Measurements on unstrained Au (Fm-3m) find a volume of 16.96 Å³/atom (diffraction). optB86b-vdW gives cubic Au [Fm-3m] (+0.75% uniaxial strain along [111]) (remark: doubtful: the k-mesh, or the interpolation on it, may be too coarse) a volume per atom of 17.5 A^3/atom.

r²SCANh predicts that rhombohedral ordered Cd0.6Mg0.4Se [R3m] has a computed min. direct gap of 2.053 eV.

In the lab, unstrained MgO3Si (Pbca) shows an electronic permittivity of 2.69 (along b, 60 K, polarised infrared reflectance). In the lab, unstrained MgO3Si (enstatite) shows a refractive index of 1.66 (at 589 nm, single listed value). GGA-PBEsol gives akimotoite (MgO3Si) [R-3] (-1.5% uniaxial strain along [1-100]) a minimum optical phonon frequency ω_min at the Γ point (imaginary modes negative) of 280.8 cm⁻¹, an average electronic part of the relative permittivity of 3.195 and a long-wavelength index of refraction (isotropic average) of 1.788.

r²SCAN gives orthorhombic PdSb2 [Pnnm] (-2.4% uniaxial strain along [010]) (remark: without LO-TO splitting) a highest Γ-point phonon frequency of 212 cm⁻¹.

GGA-PBEsol predicts that tetragonal Al4GaN2P3 [I-4m2] (+1.6% biaxial strain in the (001) plane, other dimensions held) has an energy relative to the unstrained structure of 6.596 meV/atom and an average in-plane normal stress (+ tensile, − compressive) of 4.093 GPa.

r²SCAN+D3(BJ) predicts that monoclinic PtSe3TaTe [Cm] (-3.6% biaxial strain in the (100) plane) (remark: without LO-TO splitting) has a highest Γ-point phonon frequency of 265 cm⁻¹.

r²SCAN predicts that monoclinic Al4AsIn2N5 [Cm] has a mean density of states in a window of roughly ±0.4 eV centred on E_F of 0.036 states/eV per atom and a highest zone-center phonon frequency of the computed cell of 739.9 cm⁻¹.

r²SCAN-L gives antifluorite K2Te (+4.5% uniaxial strain along [001], other dimensions held) a computed electronic band gap of 2.28 eV.

GGA-PBEsol gives monoclinic PbS3SnTl2 [Cm] a formation energy per atom of -0.43 eV atom⁻¹.

r²SCAN gives orthorhombic CrMo2Pt6Zn3 [Cmmm] (remark: not the ground state) a minimum optical phonon frequency ω_min at the Γ point (imaginary modes negative) of 69.18 cm⁻¹.

r²SCAN-L predicts that AlB2 [P6/mmm] has a volume per atom of 8.4 A^3/atom.

HSE gives tetragonal ordered Si0.125Ge0.875 [P-4m2] (-2% uniaxial strain along [110]) a minimum optical phonon frequency ω_min at the Γ point (imaginary modes negative) of 74.63 cm⁻¹.